Calculated properties

When CsMg₄P₃ (cesium magnesium phosphide) [P4/mmm] is calculated with HSEsol, the εs is 12.4. When Sc₃Ti₂N₄ (scandium titanium nitride) [P-3m1] is calculated with rev-vdW-DF2, the average volume per atom is 11.7 Å³ per atom. When a (0 0 1)-oriented surface of Cu-In compound Cu₁₀In₇ [C2/m] is calculated with r2SCAN, the specific surface energy is 1.01 J m-2. When Cd₄Al₆O₁₂Te [I-43m] is calculated with r2SCAN, the E_f is -2.55 eV/atom. When Ca3Ga2P4 [C2/c] is calculated with HSE06, the net magnetization is 0.00 Bohr magnetons per atom. We ran r2SCAN on GaAl7N8 [Cm] and found that its E_f is -1.51 eV/atom. When Mn₇InN₂ (manganese indium nitride) [P4/mmm] is calculated with r2SCAN, the E_f is -0.32 eV/atom. When CuInSeS [I2₁2₁2₁] is calculated with r2SCAN, the ion-clamped dielectric constant (r²SCAN) is 10.75. When Sc3AlN2 [P63/mmc] is calculated with r2SCAN, the electrical resistivity due to phonon scattering at 300 K in the direction of highest conductivity (r²SCAN plus any spin-orbit coupling correction) is 20.96 uOhm cm. When ordered ZnSe₀.₈S₀.₂ [R3m] is calculated with r2SCAN+rVV10, the max. principal κL (300 K, BTE, r2SCAN) is 15.94 W m⁻¹ K⁻¹. We ran r2SCAN+rVV10 on the (010) surface of Cu2HgSiS4 [Pmn21] and found that its specific surface energy is 0.37 J m-2. We ran r2SCAN on RuTa2O7F [Cmmm] and found that its density is 7.66 g/cc, its E_compound − E_competing phases is 15 meV atom⁻¹ and its energy of cohesion is 6.40 eV/atom. We ran r2SCAN on CsAgO (cesium silver oxide) [I4/mmm] and found that its ion-clamped dielectric constant (r²SCAN) is 3.67. We ran r2SCAN+rVV10 on a (1 1 0)-oriented surface of La₃BiO₇ (lanthanum bismuth oxide) [Cmcm] (remark: may be polar) and found that its specific surface energy is 1.19 J m-2. We ran phonons at Γ and the response to a field (r2SCAN+rVV10) on Sr3TaSb3O [Pnma] (temperature: 600, carriers: holes, doping: 19) and found that its εs (AMSET input) is 12.9 and its effective PO phonon energy ħω_PO is 20 meV. When magnesium metaborate (MgB₂O₄) [Pbcn] is calculated with r2SCAN, harmonic, the lowest Γ-point optical phonon frequency (r2SCAN, negative if imaginary) is 90 cm^-1, the highest zone-centre mode frequency from r²SCAN, neglecting LO–TO splitting is 1595 cm^-1, the ω_min at cell-doubling q-points (r2SCAN, negative if imaginary) is 43 cm^-1, the frequency of the leading phonon instability in r²SCAN (negative, 0 if no mode is unstable) is 0 cm^-1, the maximum phonon energy ħω_max (r²SCAN) is 1595 cm^-1 and the first moment of the normalized r2SCAN phonon density of states is 615 cm^-1. When manganese(III) arsenate (MnAsO₄) [P2₁/c] is calculated with r2SCAN+U (remark: without scattering by spins), the r2SCAN+U phonon thermal conductivity in the a direction at 300 K from Boltzmann transport theory is 3.62 W m⁻¹ K⁻¹, the r2SCAN+U phonon thermal conductivity in the b direction at 300 K from the Boltzmann transport equation is 3.72 W m⁻¹ K⁻¹, the r²SCAN+U Boltzmann transport lattice thermal conductivity κ_lat along [001] at 300 K is 3.95 W m⁻¹ K⁻¹, the phonon thermal conductivity κph in the direction where it is highest, from the Boltzmann equation with r2SCAN+U at 300 K is 4.23 W m⁻¹ K⁻¹ and the average κL at 300 K without isotope scattering (r2SCAN+U, phonon BTE) is 3.43 W m⁻¹ K⁻¹. When the Dy-Cr-Fe-Al compound Dy₂Cr₂Fe₁₂Al₃ [R-3m] is calculated with r2SCAN (remark: 4f moments left out), the largest site-resolved magnetic moment is 2.61 Bohr magnetons, the saturation magnetization is 1.17 T, the abs((N_↑ − N_↓)/(N_↑ + N_↓)) at EF is 33 % and the ferromagnetic stabilization energy relative to the lowest competing magnetic order is 126 meV per magnetic atom. When Ga₂VO₄ (gallium vanadium oxide) [Imma] is calculated with r2SCANh, the theoretical VBM–CBM gap is 0.35 eV. We ran r2SCAN on the (105) surface of Mg3Ag4 [I4/mmm] and found that its vacuum work function is 3.96 eV. We ran r2SCAN+rVV10 on Hg₂BeTe₃ (mercury beryllium telluride) [Cmc2₁] and found that its net magnetization is 0.00 Bohr magnetons per atom. We ran r2SCAN+D4 on ScGeTe₄ [Cmc2₁] and found that its elastic shear modulus is 14 GPa and its Young modulus is 35 GPa. When Fe-langasite Ba₃Fe₃SbSi₂O₁₄ is calculated with r2SCAN+U, the theoretical Eg^dir is 3.12 eV. When YPd2Si2 [I4/mmm] is calculated with PBEsol, the theoretical VBM–CBM gap is 0.00 eV. Experimentally, YPd2Si2 (I4/mmm) has a band gap of 0 eV (a metal, no gap).